Ga2InY3La3Ge3 [C2] (ε_biax = +1.5% in the (001) plane) was studied in HSE06, where its volume per atom equals 26.8 Å^3/atom.
LiNbO3-type magnesium metasilicate (at 3 GPa) was studied in PBEsol, where its volume per atom equals 8.3 Å^3/atom. When MgSiO3 (Pbca) at ambient pressure is measured, the volume is 10.43 Å³/atom (diffraction).
Within optB86b-vdW, Sb2S2Te [R3m] is found to have a harmonic average of the effective mass of holes over crystal directions of 0.318 m0.
Mn2FeHf3Sb6 [P-31m] was studied in SevenNet-0 (machine-learned potential), where its B_0 equals 70 GPa.
Within PBEsol, KNaCuAs (potassium sodium copper arsenide) [Ama2] is found to have a polycrystalline longitudinal elastic wave velocity v_l of 3.460 km s⁻¹, a transverse acoustic velocity v_T in polycrystalline form of 1.781 km s⁻¹ and a θ_D from elastic constants of 205.7 K.
Ag10PtAu [Fmmm] was studied in r²SCAN (remark: doubtful: the k-mesh, or the interpolation on it, may be too coarse), where its lattice constant a equals 5.728 Å, its b-axis lattice constant equals 8.284 Å and its lattice constant c equals 17.27 Å.
Within PBEsol, double perovskite TaLa2NaO6 ([010]–[100] shear strain: +1.5%) is found to have a lowest ω_opt(Γ) (< 0 if imaginary) of 58.06 cm-1.
Nb2Pd intermetallic [I4/mcm] (lattice fixed to that of Nb2Ni) was studied in PBEsol, where its theoretical band-gap energy equals 0.00 eV.
Within LDA, PtCaBN [P4/nmm] is found to have a volume per atom of 13.0 Å^3/atom.
Within r²SCAN+D3(BJ)-ATM, CaGe2O5 [P-1] (+1% biaxial strain in the (100) plane) is found to have a theoretical minimum direct energy gap of 3.392 eV.
Within PBEsol, LiMgH3 (lithium magnesium hydride) [R3c] (remark: without LO-TO splitting) is found to have a maximum zone-center phonon frequency (no LO-TO splitting) of 1374 cm-1.
chalcopyrite magnesium silicon arsenide [I-42d] was studied in r²SCAN (remark: without LO-TO splitting), where its maximum zone-center phonon frequency (no LO-TO splitting) equals 393 cm-1.
Within LDA, Zr3S2Se4 [R3] (uniaxial [0001] strain of -1%) is found to have a theoretical band-gap energy of 0.37 eV.
Ir2NiAg2 intermetallic [R-3m] was studied in r²SCAN, where its DOS near E_F (about ±0.2 eV) equals 0.865 states/eV per atom, its spin polarization P close to the Fermi level equals -23.25 % and its largest on-site spin moment equals 0.602 μB.
TiAs2S6 [R3] (ε_biax = -1.5% in the (0001) plane) was studied in LDA, where its theoretical minimum direct energy gap equals 1.274 eV.
Within r²SCAN+D3(BJ), ordered ZrS1.5Te0.5 [Pm] is found to have a Zr-site bond distance averaged over the first neighbor shell of 2.597 Å.